Computed values

## NiTeSe (P3m1), (112̄0) face, 7.5-Å-thick slab
r2SCAN results
surface energy: 0.64 J m-2

## hafnium titanate (Pc), (010) face, 14.2-Å-thick slab
GLLB-SC results
computed energy band gap: 4.93 eV
experiment: HfTiO4 (orthorhombic, Pbcn): optical gap = 3.42 eV (nanostructure, nanocrystalline sputtered film, allowed indirect transition, optical transmission)

## magnesium metagermanate ilmenite
LDA results
⟨ε_∞⟩: 3.556
directionally averaged long-wavelength refractive index: 1.886
signed birefringence (n_ε − n_ω): -0.088
experiment: MgGeO3 (phase not stated): refractive index = 1.755 (at 589 nm, middle principal value)

## hcp metallic silver (P6₃/mmc), (0001) face, 7.3-Å-thick slab
PBE results
vacuum work function: 4.59 eV
experiment: Ag (fcc, Fm-3m): work function = 4.26 eV

## ZrSeTe (P3m1), sheet, 2 layers
LDA results
DOS within ~0.2 eV of E_F: 0.254 states/eV per atom

## Co₅Pt₄Pd (P4/mmm)
MACE-MPA-0 (machine-learned potential) results
elastic stiffness constant C44: 133.4 GPa

## stannic sulfide (Fd3̄m), (001) face, 5.2-Å-thick slab
PBEsol results
electron affinity χ: 4.63 eV
experiment: SnS2 (2H polytype, hexagonal layered, P-3m1): electron affinity = 4.16 eV (single crystal, (001) face, 300 K, IPES and XPS secondary electron cut-off)

## R8 Si (R-3), neutral Si vacancy (site 1 of 2), 32-atom cell, from the pure elements
MACE-MPA-0 (machine-learned potential) results
defect formation enthalpy ΔH_f: 0.94 eV

## NaLiNb₂O₆ (R3), neutral Li interstitial, 40-atom host supercell
mBJ results
remark: doubtful
total spin moment m_s of the cell: 0.333 μB
maximum spin magnetic moment on a single atom: 0.069 μB

## In₃PAs₂ (Imm2), (010) face, 6.3-Å-thick slab
LDA results
average nearest-neighbor distance: 2.556 Å
film thickness measured between the outermost atomic centers: 4.720 Å
minimum atomic pair distance r_min: 2.535 Å

## GeSiC (P3m1), (112̄0) face, 4.9-Å-thick slab
PBEsol results
vacuum work function: 4.90 eV

## zinc-blende HgSe (F-43m)
revPBE results
maximum phonon frequency at Γ (simulation cell): 163.2 cm-1

## HfTiGe₂Te₈ (Cm), two-dimensional crystal, 1-layer
rVV10 results
average nearest-neighbor distance: 2.764 Å
thickness excluding van der Waals radii: 7.372 Å
unit-cell parameter a: 4.002 Å
unit cell dimension b: 11.06 Å

## TiGe₂O₆ (C2/c), (001) face, 5.2-Å-thick slab
PBEsol results
computed energy band gap: 2.86 eV

## TiZrN₂ (R3̄m), O replacing N, substitution level 1/14
SevenNet-l3i5 (machine-learned potential) results
ΔE_sub: -1.39 eV

## Pb2SSe (P4/mmm), (110) surface, 8.9 Å film
LDA results
E_vac − E_VBM: 4.50 eV

## rock-salt PbSe (Fm-3m), Cl substituting for Se, 1 in 16
PBE results
ΔE_sub: -0.23 eV

## HfTiN (Cmmm)
PBEsol results
volume: 13.5 Å³/atom

## Mg2ZnO3 (C2/m), (100) surface, 19.2 Å film
HSE06@PBE results
computed energy band gap: 4.19 eV

## TaNbO5 (Pmn21)
MACE-MPA-0 (machine-learned potential) results
formation energy from the elements: -2.88 eV atom⁻¹

## GeSiC2 (P3m1)
PBEsol results
unit-cell parameter a: 3.159 Å
cell length c: 10.36 Å

## BaIr2P2 (I4/mmm), As substituting for P, 25% As
PBEsol results
DOS within ~0.4 eV of E_F: 0.437 states/eV per atom

## GaTeCl, two-dimensional crystal
r2SCAN results
E_vac − E_VBM: 6.88 eV

## Li₂LuIn (Fm3̄m), neutral In-site vacancy, 32-atom host supercell
PBE results
DOS within ~0.4 eV of E_F: 0.394 states/eV per atom

## Mg₄TiN₄ (P4̄3m), C replacing N, doped with 25% carbon
r2SCAN results
total spin moment m_s of the cell: 1 μB
maximum spin magnetic moment on a single atom: 0.389 μB

## YCI (C2/m), two-dimensional crystal, 2-layer
r2SCAN+D3(BJ) results
average nearest-neighbor distance: 2.250 Å
thickness excluding van der Waals radii: 17.43 Å
mean interlayer spacing ⟨d⟩: 10.47 Å

## Pt₂GeSi (Pmc2₁), (010) face, 18.2-Å-thick slab
PBE results
vacuum work function: 4.61 eV

## Ge₃Sn (Pmn2₁)
RPBE results
volume: 28.4 Å³/atom

## Be₄NiSi (F4̄3m), Ge replacing Si, substitution level 1/8
PBEsol results
ΔE_sub: 0.58 eV

## Pb₄SnSe₅ (R3̄m), Bi replacing Se (site 2 of 3), doped with 20% bismuth
WC results
computed occupied-unoccupied gap: 0.000 eV

## YCu (Pm3̄m), (110) face, 14.7-Å-thick slab
WC results
DOS within ~0.2 eV of E_F: 0.760 states/eV per atom

## Sc₂Ge₂S₅ (P3̄m1)
GLLB-SC results
computed minimum direct band gap: 1.556 eV